First-principles data

Q: What does HSE06 give for BiAlPoTe4 (space group I-4)?
A: The computed least direct gap is 0.88 eV.

Experiment gives PbBiO2Cl (Cmcm) an optical gap of 2.45 eV (at an unstated temperature, by diffuse reflectance, on a powder).
Q: What does HSE06 give for perite PbBiO2Cl?
A: The computed least direct gap is 3.09 eV.

As measured, LiNiO2 (R-3m) has a band gap of 0.4 eV (powder).
Q: What does r2SCAN give for lithium nickel oxide (LiNiO2) (space group C2/m)?
A: The computed least direct gap is 0.81 eV.

Experimentally, AgAlTe2 (chalcopyrite, I-42d) has a band gap of 2.2 eV.
Q: What does HSE06 give for silver aluminum telluride (AgAlTe2) (space group Pna2_1)?
A: The computed least direct gap is 2.17 eV.

Q: What does HSEsol give for CdZnSiTe4 (space group I-4)?
A: The computed least direct gap is 2.45 eV and the density is 5.39 g/cm³.

Q: What does HSE06 give for RbZnBr3 (rubidium zinc bromide) (space group Pm-3m)?
A: The computed least direct gap is 1.93 eV.

Task: estimate the HSE06+D3 result for NaNbS2 (sodium niobium sulfide) (space group P6_3/mmc).
Answer: computed least direct gap 2.03 eV, density 4.47 g/cm³ and energy above competing phases -111 meV/atom

In experiments on Ba2ZnS3 (Pnma), the band gap is 3.18 eV (powder, optical absorption spectrum).
Q: What does HSE06 give for Ba2ZnS3 (space group Cmc21)?
A: The computed least direct gap is 2.96 eV.

Measurements on PbCO3 (Pnma) find a band gap of 4.4 eV.
Q: What does HSE06 give for PbCO3 (space group R3m)?
A: The computed least direct gap is 4.95 eV.

Task: estimate the r2SCAN+rVV10 result for ordered K0.5Na0.5FeSe2 (space group I-4).
Answer: computed least direct gap 1.14 eV

Task: estimate the HSE06 result for LuBiO2Cl2 (space group R3m).
Answer: computed least direct gap 4.49 eV

Q: What does HSE06 give for KAgNiF6 (space group F-43m)?
A: The computed least direct gap is 2.64 eV.

Task: estimate the r2SCAN result for KAu(IO3)4 (space group P1).
Answer: computed least direct gap 2.59 eV

Task: estimate the PBE result for K2CrCl4 (space group Cmce).
Answer: computed least direct gap 0.38 eV

Q: What does HSE06 give for Tl3SbS4 (space group I-43m)?
A: The computed least direct gap is 2.01 eV.

Q: What does HSE06 give for BaCa2F6 (barium calcium fluoride) (space group Immm)?
A: The computed least direct gap is 9.00 eV.

Q: What does HSE06 give for LiY2CuTe4 (lithium yttrium copper telluride) (space group Pmc2_1)?
A: The computed least direct gap is 1.68 eV.

Task: estimate the r2SCAN result for lizardite-type Co3Si2O5(OH)4 (space group P31m).
Answer: computed least direct gap 1.59 eV

Q: What does r2SCAN+rVV10 give for strontium metasilicate (SrSiO3) (space group Pbcm)?
A: The computed least direct gap is 5.66 eV.

Q: What does HSE06+D3 give for CaPb3Cl8 (calcium lead chloride) (space group R-3m)?
A: The computed least direct gap is 4.08 eV, the density is 4.50 g/cm³ and the energy above competing phases is 78 meV/atom.

Task: estimate the HSE06 result for Ba3Al2P4 (barium aluminum phosphide) (space group C2/c).
Answer: computed least direct gap 1.79 eV

Task: estimate the r2SCAN+U result for Cs2NiPdCl6 (cesium nickel palladium chloride) (space group Fm-3m).
Answer: computed least direct gap 0.96 eV

Task: estimate the HSE06 result for Ag2FeCl4 (silver iron chloride) (space group Cmmm).
Answer: computed least direct gap 2.91 eV

Q: What does PBEsol give for Ra2YInO5 (radium yttrium indium oxide) (space group Ima2)?
A: The computed least direct gap is 1.66 eV.

Q: What does HSE06 give for NbTe2Cl5 (space group P-1)?
A: The computed least direct gap is 0.32 eV.

Q: What does r2SCANh give for ordered Mg0.5Zn0.5BeSe2 (space group Pm)?
A: The computed least direct gap is 3.63 eV, the density is 4.26 g/cm³ and the energy above competing phases is 49 meV/atom.

Task: estimate the HSE06 result for CsCuUTe3 (cesium copper uranium telluride) (space group Cmcm).
Answer: computed least direct gap 1.76 eV

Task: estimate the HSE06 result for kermesite (Sb2OS2) (space group P-1).
Answer: computed least direct gap 1.96 eV

Task: estimate the HSE06 result for dehydroxylated pyrophyllite (Al2Si4O11).
Answer: computed least direct gap 6.13 eV

Q: What does HSE06 give for TaOsSb (tantalum osmium antimonide) (space group F-43m)?
A: The computed least direct gap is 2.35 eV.

Q: What does HSE06 give for BaSrCaWO6 (space group Cm)?
A: The computed least direct gap is 4.50 eV.

Task: estimate the HSE06 result for the Cs-Zr-Sn-Bi compound Cs4ZrSnBi4 (space group I222).
Answer: computed least direct gap 0.85 eV and density 5.30 g/cm³